Calculated properties

Ba₃₉TcBi₁₆O₁₆ (space group Fmm2); r2SCAN+rVV10; average volume per atom 34 Å^3/atom
Y₂Hf₃N₆ (space group C2/m); r2SCAN meta-GGA; average volume per atom 14 Å^3/atom
Dy₂NiSn₆ (space group Cmmm); r2SCAN meta-GGA; average volume per atom 24 Å^3/atom
anti-Ruddlesden-Popper Sr4Sb2O (space group I4/mmm); r2SCAN meta-GGA; average volume per atom 31 Å^3/atom
Sc₂₃GeSe₂₄S₂₄ (space group P1); r2SCAN meta-GGA; average volume per atom 22 Å^3/atom
Ir₇Si₄ (space group R3̄m); r2SCAN meta-GGA; average volume per atom 14 Å^3/atom
HgScIO₆ (space group P3̄1c); r2SCAN+rVV10; average volume per atom 13 Å^3/atom
Pt₂As (space group P6̄2m); r2SCAN meta-GGA; average volume per atom 16 Å^3/atom
B19 TiAu (space group Pmma); r2SCAN meta-GGA; average volume per atom 17 Å^3/atom [experiment: TiAu (Pm-3m): volume = 17.23 Å³/atom (diffraction)]
InBF4 (space group Pnma); r2SCAN meta-GGA; average volume per atom 15 Å^3/atom [experiment: volume = 16.09 Å³/atom (diffraction)]
CuInW2O8 (space group C2/c); HSEsol; average volume per atom 11 Å^3/atom [experiment: volume = 11.68 Å³/atom (diffraction)]
PrC12Br2 (space group Cmme); r2SCAN+rVV10; average volume per atom 14 Å^3/atom